Calculated properties

monoclinic MgCd2HgS4 [Pm], neutral magnesium-site vacancy (V_Mg), supercell size: 32 atoms
functional: DFT-r2SCAN
average outward breathing displacement of the defect's nearest neighbours: -0.057 angstrom
maximum host-atom displacement: 0.138 angstrom

orthorhombic Sc4IrAl3 [Pmmm], neutral scandium on the iridium site (Sc_Ir), supercell size: 32 atoms
functional: HISS
electronic density of states near the Fermi level (within about 0.4 eV): 0.336 states/eV per atom

cubic Pd6BBi2 [Fm-3m], (111) surface, thickness t = 14.5 Å
functional: vdW-DF2
E_vac − EF: 4.85 eV

D019 WIr3 [P63/mmc], (10-10) surface, 4.8 Å film
functional: r2SCAN+D3(BJ)-ATM
E_vac − EF: 5.01 eV

orthorhombic Mg2Cd2ZnS5 [Imm2]
functional: r2SCAN+D3(BJ)-ATM
E_form: -1.22 eV atom⁻¹

tetragonal Y5Bi4Se [I4/m], (100) surface, thickness t = 19.4 Å
functional: DFT-PBEsol
specific surface energy: 0.81 J/m^2

monoclinic Fe5Rh [C2/m], (100) surface, thickness t = 17.2 Å
functional: MACE-MPA-0 (machine-learned potential)
specific surface energy: 2.43 J/m^2

monoclinic Si4Ge3Sn [C2]
functional: DFT-r2SCAN
lattice parameter along the a axis: 8.029 angstrom
cell parameter along the b axis: 11.35 angstrom
lattice parameter c: 3.998 angstrom

tetragonal Ca4Bi2O [I4/mmm]
functional: DFT (LDA)
theoretical widest band gap in the vicinity of the Fermi level: 0.759 eV
theoretical gap between the highest occupied and lowest unoccupied levels: 0.759 eV

cubic AuCuSi [F-43m], neutral gold-site vacancy (V_Au), supercell size: 24 atoms
functional: DFT-HSE06
remark: doubtful: the cell's symmetry or starting geometry may have kept it from a lower structure
electronic density of states near the Fermi level (within about 0.4 eV): 0.315 states/eV per atom

monoclinic SbSeCl [P2_1/m]
functional: r2SCAN+D3(BJ)
remark: doubtful: it relaxed to a cell whose proportions differ from the given one's by over 8%
conduction-band effective mass: 0.39 m₀

orthorhombic cobalt diselenide
functional: DFT (LDA)
electronic density of states near the Fermi level (within about 0.4 eV): 0.719 states/eV per atom

tetragonal ScMo2Al4 [I4/mmm], neutral carbon at an interstitial site (C_i), supercell size: 28 atoms
functional: HSE12s
electronic density of states near the Fermi level (within about 0.4 eV): 0.325 states/eV per atom

hexagonal IrCo3 [P-6m2], (11-20) surface, thickness t = 5.2 Å
functional: MACE-MPA-0 (machine-learned potential)
specific surface energy: 2.47 J/m^2

Sc4Au3Sn [R-3m]
functional: MS1
theoretical VBM–CBM gap: 0.00 eV

monoclinic CrRu2 [C2/m], (100) surface, thickness t = 4.6 Å
functional: HSEsol
remark: doubtful: it includes the strain energy of another functional's geometry
specific surface energy: 3.32 J/m^2

cubic silver (Ag) [Fm-3m], (311) surface, thickness t = 9.8 Å
functional: DFT (LDA)
electronic density of states near the Fermi level (within about 0.2 eV): 0.283 states/eV per atom

orthorhombic AlGeTe3 [Cmc2_1]
functional: DFT-HSE06
theoretical VBM–CBM gap: 0.00 eV

ZrSe2 [Pca21], (100) surface, 6.7 Å film
functional: rev-vdW-DF2
remark: doubtful: it includes the strain energy of another functional's geometry
specific surface energy: 0.90 J/m^2

orthorhombic Sc6Ru4Ir [Imm2]
functional: DFT-PBEsol
average volume per atom: 17.2 A^3/atom

tetragonal Ta2NbW5 [I4/mmm]
functional: DFT-PBEsol
E_form: -0.10 eV atom⁻¹

orthorhombic CdZnSe2 [Pmn2_1], (100) surface, thickness t = 4.1 Å
functional: DFT-PBEsol
theoretical lowest direct bandgap: 2.382 eV
lab value: bulk CdZnSe2 (alloy, F-43m): band gap 2.1 eV (experimental value quoted from Adachi's 2009 compilation)

monoclinic PtVMoSe6 [Cm], sheet, 1 layer thick
functional: DFT (LDA)
E_vac − EF: 5.61 eV

monoclinic BaLaAlS4 [P2_1/m], lanthanum-site gadolinium (Gd_La), substitution level 1/4
functional: DFT-PBEsol
lattice parameter along the a axis: 6.569 angstrom
cell parameter along the b axis: 6.579 angstrom
lattice parameter c: 8.430 angstrom
⟨d⟩ from the doped site to its 6 NNs: 2.814 angstrom
change in average atomic volume: -0.738 %

tetragonal Cs2MgSnTe4 [I-42m], (100) surface, thickness t = 4.5 Å
functional: DFT-HSE06
theoretical VBM–CBM gap: 2.42 eV

SrPtZn [P4/nmm], (100) surface, 8.7 Å film
functional: GAM
remark: doubtful: it includes the strain energy of another functional's geometry
specific surface energy: 0.63 J/m^2

rhombohedral Ca2MnI6 [R-3]
functional: DFT (LDA)
remark: doubtful
conduction-band effective mass: 3.80 m₀

tetragonal SrMg2In9 [P4/mmm], neutral strontium on the indium site (Sr_In) (site 3 of 4), supercell size: 24 atoms
functional: DFT-PBEsol
electronic density of states near the Fermi level (within about 0.4 eV): 0.447 states/eV per atom

monoclinic molybdenum monoboride (MoB) [C2/c], molybdenum-site gold (Au_Mo), substitution level 1/14
functional: MACE-MPA-0 (machine-learned potential)
substitution energy E_sub: 3.47 eV

Hf5TiNbN7 [R3m]
functional: DFT-r2SCAN
lattice parameter along the a axis: 3.167 angstrom
lattice parameter c: 54.16 angstrom

calcite lutetium borate [R-3c]
functional: DFT-PBEsol
ε(0): 12.8

β1-Cu3Al [Fm-3m], Bi substituting for Al, 1 in 8
functional: DFT-HSE06
remark: doubtful
substitution energy E_sub: 1.90 eV